DFT results

Hg3Ti5Br10 (P3m1) by rev-vdW-DF2 → calculated bandgap energy 0.0 eV
Hf3NbC4 (P63/mmc) by PBEsol → total magnetic moment per atom 0.0 μ_B/atom
Ti4NiBi2 (I4/mcm) by r2SCAN → ΔH_f -0.3 eV per atom
Ba6Sr21O26 (Fm-3m) by r2SCAN → volume 18 Å^3/atom
CoGaGe(1 0 2) slab (Pnma), treated as non-magnetic by r2SCAN → surface formation energy 1.0 J/m^2
Ca4La6IrPd39Al10 (Pmmm) by r2SCAN → volume 17 Å^3/atom
Mg4Cu3Si2(0001) slab (P312) by r2SCAN → vacuum work function 3.9 eV
tantalum disilicide (TaSi2) (I4/mmm) by r2SCAN → area-averaged γ of the equilibrium crystal shape (ECS) 2.14 J/m^2, fractional area of the dominant set of symmetry-equivalent faces on the Wulff polyhedron 33 %, particle flatness (Wulff model) 1.13, elongation of the crystal's equilibrium form 1, Wadell sphericity of the Wulff polyhedron 0.97, formation energy of a 5 nm nanoparticle -0.137 eV per atom
τ1-Fe3Al3Si2(1 0 -1) slab by RPBE → E_ad of N using RPBE -0.90 eV
RhPdAuIn2(5 1 1) slab (Cmmm) by r2SCAN+rVV10 → vacuum work function 4.8 eV
Ga11AlO18 (P3) by HSE06 → calculated bandgap energy 4.9 eV
indium(II) telluride (InTe) (R3m) by r2SCAN → density 5.36 g/cc, decomposition energy ΔE_d (compound minus competing phases) -52 meV per atom, cohesive energy 2.81 eV per atom; vs measured: InTe (I4/mcm): density 6.29 g/cm³ (298 K)
NaMg2AlTe4 (I-42m) by r2SCAN+rVV10 → ΔH_f -0.9 eV per atom
BiSeS (Cmc21) by vdW-DF-cx → volume 26 Å^3/atom
LiTa2N3 (Pnma) by r2SCAN → elongation of the crystal's equilibrium form 1.09, particle flatness (Wulff model) 1.05, fractional area of the dominant set of symmetry-equivalent faces on the Wulff polyhedron 20 %, area-averaged γ of the equilibrium crystal shape (ECS) 2.02 J/m^2, formation energy of a 5 nm nanoparticle -1.189 eV per atom, Wadell sphericity of the Wulff polyhedron 0.95
MgZn3TeS3 (P3m1) by r2SCAN+rVV10 → density 4.14 g/cc, cohesive energy 3.30 eV per atom
Li13ScHf5N12 (P31m) by r2SCAN → B_0 141 GPa
luzonite-type In0.25Ga0.75N by HSE06 → calculated smallest direct band-gap energy E_g,dir 2.14 eV; vs measured: In0.25Ga0.75N (alloy, P63mc): band gap 2.55 eV (film, 105 nm, 295 K, optical transmission)
MgPd4(2 1 0) slab (P213) by r2SCAN → surface formation energy 1.5 J/m^2
TaAu12(1 1 0) slab (Im-3) by r2SCAN → surface formation energy 0.9 J/m^2
Lu2HfSnS6 (Fdd2) by r2SCAN+rVV10 → modulus of elasticity in shear 33 GPa, Young's modulus (Y) 83 GPa
V2WS4 (P-1) by r2SCAN → B_0 93 GPa
NbRuAu(0 0 1) slab (Pmma) by r2SCAN → r2SCAN molecular adsorption energy of H2O -0.26 eV
BiCuBr4 (P-1) by HSE06 → calculated bandgap energy 2.8 eV